compound, space group, case, theory, remark, result, lab value
rhombohedral nickel tin bromide NiSnBr6, R3, "sheet, number of layers: 1", rev-vdW-DF2, -, ionization potential (IP) 6.53 eV, -
trigonal H2Cd2O2BrCl(11-20) surface, P3m1, 5.5 Å thin film, HSE06 hybrid DFT, -, calculated E_g (direct) 4.197 eV, -
orthorhombic cadmium cobalt sulfide Cd3CoS4, Amm2, -, DFT (PBE), -, highest spin moment of any atom 2.340 μB, -
hexagonal Na-Mg-Pb compound Na2MgPb, P63/mmc, -, DFT (PBE), -, lattice parameter a 5.144 Å; lattice parameter c 10.21 Å; volumetric mass density 3.938 g/cm³; mean nearest-neighbor separation 3.166 Å; shortest nearest-neighbor distance 2.970 Å, "a = 5.11, c = 10.171 Å (293 K, diffraction)"
Mg3ZnO4, C2/m, "(010) surface, 4.5 Å film", DFT (PBE), -, surface energy γ 2.04 J/m^2, -
orthorhombic Ir-Ni-Cu compound IrNi2Cu(110) surface, Pmmm, 6.3 Å thin film, DFT (PBEsol), -, surface energy γ 2.22 J/m^2, -
Ba3SrNb2O9, P-3m1, "F substituting for O (6-fold site), 1 in 18", SevenNet-l3i5 (machine-learned potential), -, substitution energy -0.64 eV, -
cubic CsKAgSbCl6, F-43m, -, DFT (PBEsol), doubtful: it includes the strain energy of another functional's geometry, E_f -1.30 eV/atom, -
trigonal ordered Sc0.5Al0.5N(11-20) surface, P3m1, 8.3 Å thin film, revPBE, -, ionization potential (IP) 3.91 eV, -
orthorhombic IrSi(100) surface, -, 11.1 Å thin film, DFT (PBE), -, work function Φ 4.95 eV, IrSi (Pnma): work function = 5.08 eV (photoemission in UHV)
rhombohedral indium aluminum sulfide InAlS3(11-20) surface, R3c, 9.4 Å thin film, DFT (PBEsol), -, mean nearest-neighbor separation 2.344 Å; vertical distance between the film's topmost and bottommost nuclei 9.285 Å; shortest nearest-neighbor distance 2.259 Å, -
TiSnSe4, P3m1, "Ga substituting for Ti, 1 in 4", MACE-MPA-0+D3(BJ) (machine-learned potential), -, substitution energy 2.28 eV, -
wulfenite (PbMoO4), -, "(001)-oriented surface, 6.0 Å thin film", PET-OMat-S (machine-learned potential), -, surface energy γ 0.16 J/m^2, -
hexagonal aluminum vanadium carbide AlVC2(10-10) surface, P63mc, 14.3 Å thin film, MACE-MPA-0 (machine-learned potential), -, surface energy γ 1.72 J/m^2, -
tetragonal strontium copper antimonide SrCu2Sb2(100) surface, P4/nmm, 6.8 Å thin film, DFT (PBE), doubtful: it includes the strain energy of another functional's geometry, surface energy γ 0.64 J/m^2, -
HfMo, Cmmm, "(010) surface, 12.3 Å film", optB86b-vdW, doubtful: it includes the strain energy of another functional's geometry, surface energy γ 1.92 J/m^2, -
zinc-blende SnC(110) surface, -, "H-passivated thin film, t = 8.9 Å", HSE06+D3(BJ), -, electron affinity 2.45 eV, -
trigonal Si, P-3m1, "neutral Cu at an interstitial site, calculated in a cell of 36 atoms", rSCAN, -, calculated gap between the highest occupied and lowest unoccupied levels 0.000 eV, -
rhombohedral ordered Cd0.5Zn0.5O(11-20) surface, R3m, 5.0 Å thin film, DFT (PBEsol), -, ionization potential (IP) 5.63 eV, -
3C-SiC, F-43m, -, PET-OMat-S+D3(BJ) (machine-learned potential), -, E_f -0.32 eV/atom, "formation enthalpy = -65.3 kJ/mol (β, cubic, 298 K)"
magnesite (MgCO3), R-3c, "neutral interstitial C, 30-atom cell, μ_i = μ_i(pure element)", MACE-MPA-0 (machine-learned potential), -, defect formation enthalpy ΔH_f 5.34 eV, -
alpha-GeSe, -, "sheet, number of layers: 2", HSE06@PBE, -, electron affinity 3.37 eV, GeSe (Pnma): electron affinity = 4.27 eV (ionisation energy less the band gap)
h-MgO(0001) surface, P63/mmc, 6.3 Å thin film, HSE06 hybrid DFT, -, ionization potential (IP) 6.67 eV, MgO (Fm-3m): ionisation energy = 6.7 eV (MIES)
trigonal hafnium tantalum oxide HfTa2O6, P-3m1, -, MACE-MPA-0 (machine-learned potential), doubtful: it relaxed to a cell whose proportions differ from the given one's by over 8%, cell volume per atom 10.6 A^3/atom, -